First-principles data

AgPt3O in Pm
functional: PET-OMat, harmonic, on a structure that the potential relaxed and DFT didn't
frequency of the softest zone-centre optic mode with a machine-learning interatomic potential (negative when imaginary): 7 1/cm
MLIP highest zone-center phonon frequency without the non-analytical correction: 652 1/cm
phonon ω_min over cell-doubling q (ML potential, < 0 if imaginary): 3 1/cm
frequency of the most unstable phonon mode with a machine-learned interatomic potential (negative, or 0 if all modes are stable): 0 1/cm
maximum phonon frequency (machine-learning potential): 656 1/cm
average vibrational frequency calculated with a machine-learned force field: 190 1/cm

Y3N in P3m1
functional: r²SCAN
heat of formation: -1.0 eV/atom

dicalcium silicate in I-42d
functional: r²SCAN
computed lowest direct bandgap: 5.02 eV

β-silver orthovanadate
functional: r²SCAN
volume per atom: 15 Å³/atom
observed: Ag3VO4 (C2/c): volume = 14.58 Å³/atom (100 K, diffraction)

Na5LiB6O12 in P1
functional: r²SCAN
heat of formation: -2.4 eV/atom

MoCuO3 in C2/c
functional: a test of r2SCAN+U's magnetic order (no splitting calculated)
remark: not an altermagnet
mean AM spin splitting at the HSE06 level: 0.000 eV

MoZn4N4 in P21/c
functional: r²SCAN
mass density: 5.90 g cm⁻³
E_hull (compound itself excluded from the hull): 70 meV atom⁻¹
atomization energy per atom: 3.66 eV/atom
DOS at the Fermi level: 0.05 per eV per atom

CsFeO2 in Pnma
functional: HSE
heat of formation: -1.7 eV/atom

lithium metasilicate in Cmc21
functional: r²SCAN
volume per atom: 10 Å³/atom
observed: volume = 9.84 Å³/atom (diffraction)

K4CdSbP in R3m
functional: r²SCAN
computed bandgap: 1.1 eV

Ru2SnSe4 in P63/mmc
functional: r2SCAN+rVV10
remark: the magnetic order is undecided
total magnetic moment per atom: 0.1 μ_B/atom

Ta2CoS6 in P-1
functional: r2SCAN+rVV10
volume per atom: 21 Å³/atom

Tc3HfCu3CaO12 in P1
functional: r2SCAN+U
shear elastic modulus: 43 GPa
Young's modulus: 117 GPa

ReRu2Ir5 in P4/mmm
functional: r²SCAN
shear elastic modulus: 238 GPa
Young's modulus: 589 GPa

ZrInCuTe4 in Pm
functional: r2SCAN+rVV10
heat of formation: -0.5 eV/atom

GeSb2Se5 in P21/m
functional: r2SCAN+rVV10
volume per atom: 28 Å³/atom

TaAl2O5 in P21/c, treated as non-magnetic
functional: r²SCAN
volume per atom: 10 Å³/atom

CrAgIn8 in Cmcm
functional: r²SCAN
mass density: 7.44 g cm⁻³
atomization energy per atom: 2.55 eV/atom
DOS at the Fermi level: 0.41 per eV per atom

LiFe3Pt2O9 in P63/mcm
functional: r2SCAN+U
B_0: 187 GPa

CoKO2 in I-42d
functional: r²SCAN
maximum local magnetic moment: 2.54 μ_B
saturation magnetic polarisation J_s: 0.00 T
energy change from FM to the most stable non-FM ordering: -311 meV per magnetic atom

Fe2GeO5 in Pmc21
functional: HSE
heat of formation: -1.7 eV/atom

Gd3Ga5O12 garnet
functional: r²SCAN
mass density: 7.10 g cm⁻³
E_hull (compound itself excluded from the hull): -44 meV atom⁻¹
atomization energy per atom: 5.79 eV/atom
observed: density = 7.05 g/cm³ (garnet, synthetic, specific gravity)

InSnSiN3 in P63
functional: r2SCAN+rVV10
total magnetic moment per atom: 0.0 μ_B/atom

ZnSnSiO5 in P-1
functional: r2SCAN+rVV10
mass density: 5.45 g cm⁻³
E_hull (compound itself excluded from the hull): 51 meV atom⁻¹
atomization energy per atom: 5.28 eV/atom

Zn2PtSc in Pmmn
functional: the RPA on the bulk modulus (on r2SCAN's orbitals)
B_0 (RPA): 120 GPa

SiTeSe in P21/c
functional: r2SCAN+rVV10
heat of formation: -0.3 eV/atom

Zn2S3 in P21
functional: r2SCAN+rVV10
total magnetic moment per atom: 0.0 μ_B/atom

ReTaBaKO6 in F-43m, (100)-oriented surface
functional: r²SCAN
surface energy per unit area: 1.3 J/m^2

GaMn in Pmma
functional: r²SCAN
B_0: 94 GPa

FeP3N6 in P1
functional: r2SCAN+rVV10
mass density: 3.35 g cm⁻³
E_hull (compound itself excluded from the hull): 22 meV atom⁻¹
atomization energy per atom: 4.82 eV/atom

RhYGe in Pnma
functional: r2SCAN+rVV10
mass density: 7.91 g cm⁻³
E_hull (compound itself excluded from the hull): -33 meV atom⁻¹
atomization energy per atom: 5.80 eV/atom
DOS at the Fermi level: 0.39 per eV per atom

Sr2Ca3O5 in C2/m
functional: r²SCAN
mass density: 4.12 g cm⁻³
E_hull (compound itself excluded from the hull): 29 meV atom⁻¹
atomization energy per atom: 5.50 eV/atom